DFT results

HSE12s run on Mg2Sc2Cu3Zn (#115) finished: near-Fermi-level density of states (DOS, window half-width ≈ 0.2 eV) = 0.567 states/eV per atom
DFT (r2SCAN) run on CaPdCuP2 (#119) finished: mass per unit volume = 5.628 g/cc, mean NN distance = 2.471 Å, unit-cell edge length a = 4.048 Å, lattice parameter c = 9.793 Å, average of the 4 shortest interatomic distances from the Cu site = 2.428 Å
DFT (r2SCAN) run on ScAl4P3Se3 (#25) finished: effective mass of electrons = 0.62 m_e
WC run on full-Heusler TiCo2Ge, keeping the TiCo2Si lattice finished: magnetic moment = 0.50 μB per atom; vs measured: TiCo2Ge (Fm-3m): net moment 0.497 μB/atom (roughly, at 2 K, by SQUID magnetometry, on a polycrystal)